DFT results

Hf3NiZn3Ga2 in P-62m was studied in r2SCAN, where its computed band gap equals 0.00 eV.
P4O6 in P21/m was studied in r2SCAN+rVV10, where its formation energy equals -1.63 eV per atom. When it is measured, the formation enthalpy is -1640.1 kJ/mol, or -1.6998 eV/atom (derived using P4O10 formation enthalpy of -2983.1 kJ/mol).
tetragonal Ba₂YTaO₆ in I4/m was studied in DD-r2SCANH with spin-orbit coupling, where its computed band gap equals 5.98 eV. Experiment gives Ba2YTaO6 (Fm-3m) a band gap of 4.6 eV (powder, diffuse reflectance).
tetragonal KBr₂Cl in P4/nmm was studied in r2SCAN+rVV10, where its net magnetic moment equals 0.00 μB per atom.
Within r2SCAN, α-MgSO₄ is found to have a net magnetic moment of 0.00 μB per atom.
cubic Ca₃PbF₈ in Pm3̄m was studied in HSE06, where its computed band gap equals 6.46 eV.
Within r2SCAN, rhombohedral Na₂LiScH₆ in R3 is found to have a density of 1.45 g/cm³, an energy above competing phases of 120 meV/atom and a cohesive energy of 2.51 eV/atom.
Within r2SCAN, rhombohedral TlZn₂(BO₃)Br₂ in R3 is found to have a formation energy of -1.68 eV per atom.
Within phonons alone in r2SCAN, at 300 K, rhombohedral La₂ON in R3̄m is found to have a mean free path of electrons at 300 K in r2SCAN of 7.8 nm.
Mg2ZnBN3 in P63/mmc was studied in r2SCAN, where its volume equals 12.1 Å³ per atom.
rhombohedral RbNbS₂ in R3m (gap: HSE06, wavelength: 589, thickness: 500) was studied in r2SCAN+rVV10, where its computed Kane energy of the transition across the least direct gap equals 2.91 eV.
Within r2SCAN, monoclinic Mg₂Ni₂Ga₃Al in Cm is found to have a density of 5.46 g/cm³, an energy above competing phases of 32 meV/atom, a cohesive energy of 3.45 eV/atom and a states at Fermi level of 0.32 per eV per atom.
Li2CaO2 in P-3m1 was studied in HSE06+D3, where its volume equals 9.9 Å³ per atom.
Within HSE06, orthorhombic Ag₂GeS₃ in Cmc2₁ is found to have a formation energy of -0.31 eV per atom. When it is measured, the formation enthalpy is -198 kJ/mol (298 K, EMF).
Within r2SCAN+rVV10, from the Fermi surface, tetragonal La₄Ge₄Br in I4̄m2 is found to have a mean plasma frequency of 1.98 eV.
AgCuI2 in I-42d was studied in r2SCAN+rVV10, where its density equals 5.81 g/cm³, its energy above competing phases equals 26 meV/atom and its cohesive energy equals 2.76 eV/atom.